Calculated properties

With mBJ, we obtain for cubic Cs3Sb (space group Fm-3m) a theoretical direct band gap of 1.723 eV. In experiments on Cs3Sb (alloy, Fd-3m), the band gap is 1.6 eV (300 K).